Calculated properties

With r²SCAN+rVV10, we obtain for S3 Sn2 Sr1 (space group P21/c, no. 14) a theoretical smallest direct band-gap energy E_g,dir of 1.28 eV and a theoretical band-gap energy (incl. SOC) of 1.12 eV.

Calculations on Cs2 Pt1 Sb2 (space group Cmcm, no. 63) with GW (G₀W₀@r²SCAN) yield a theoretical smallest direct band-gap energy E_g,dir of 1.45 eV, a quasiparticle residue at the top of the valence band of 0.73, a quasiparticle renormalization factor Z at the CBM of 0.75, a theoretical band-gap energy (incl. SOC) of 1.33 eV and a theoretical smallest same-k valence-to-conduction gap with SOC of 1.36 eV.

With r²SCAN+rVV10, we obtain for Cd1 H1 K2 Sb1 (space group P21/m, no. 11) a theoretical smallest direct band-gap energy E_g,dir of 1.26 eV and a theoretical band-gap energy (incl. SOC) of 1.14 eV.

Calculations on Ag2 Ge1 Mn1 Te4 (space group I-42m, no. 121) with DFT-HSE06 yield a theoretical smallest direct band-gap energy E_g,dir of 0.76 eV.

Calculations on YCu3Co4O12 (space group Im-3) with DFT-HSE06 yield a theoretical smallest direct band-gap energy E_g,dir of 2.19 eV and a theoretical band-gap energy (incl. SOC) of 2.16 eV.

In the lab, CuCl (F-43m) shows a band gap of 3.4 eV and a band gap of 3.39 eV (2 K). With DFT-HSE06, we obtain for CuCl (space group Fm-3m) a theoretical smallest direct band-gap energy E_g,dir of 4.21 eV and a theoretical band-gap energy (incl. SOC) of 2.30 eV.

Calculations on Nb2 P1 S10 (space group P21212, no. 18) with DFT-HSE06 yield a theoretical smallest direct band-gap energy E_g,dir of 2.43 eV and a theoretical band-gap energy (incl. SOC) of 2.36 eV.

Calculations on Cs2 Rb1 Se4 U1 (space group P2/m, no. 10) with DFT-HSE06 yield a theoretical smallest direct band-gap energy E_g,dir of 1.77 eV.